First-principles data

As measured, unstrained Al (Fm-3m) has a volume of 16.41 Å³/atom (diffraction).
Q: What does LDA give for hcp aluminum [No. 194] (+0.8% axial strain in the [0001] direction)?
A: The mean atomic volume is 16.0 Å³ per atom.

Q: What does optB88-vdW give for orthorhombic ordered SrRu₂SiAs₀.₅P₀.₅ [No. 38]?
A: The mean density of states in a window of roughly ±0.2 eV centred on EF is 0.459 states/eV per atom.